KYS2 (R-3m): theory against experiment

Lattice constant a: calculated: r²SCAN 4.043 Å; PBEsol 3.995 Å; PBE 4.051 Å | expt.: 4.022 Å (X-ray diffraction)
Volume: calculated: vdW-DF-C09 25.04 Å³/atom; SevenNet-0 (machine-learned potential) 26.36 Å³/atom; rSCAN 25.69 Å³/atom; PET-OMat-S (machine-learned potential) 26.19 Å³/atom; PBEsol 25.05 Å³/atom; HSE06 25.89 Å³/atom; PET-MAD-S 1.6+D3(BJ) (machine-learned potential) 25.42 Å³/atom; r²SCAN 25.88 Å³/atom; r2SCANh 25.84 Å³/atom; PBE 26.18 Å³/atom; AM05 25.5 Å³/atom; WC 25.16 Å³/atom; SevenNet-l3i5+D3(BJ) (machine-learned potential) 25.24 Å³/atom; LDA 24.07 Å³/atom | expt.: 25.54 Å³/atom (293 K, diffraction)
Lattice constant c: calculated: PBE 22.08 Å; r²SCAN 21.95 Å; PBEsol 21.76 Å | expt.: 21.85 Å (α-NaFeO2 type); 21.884 Å (X-ray diffraction); 21.856 Å (NaFeO2 type)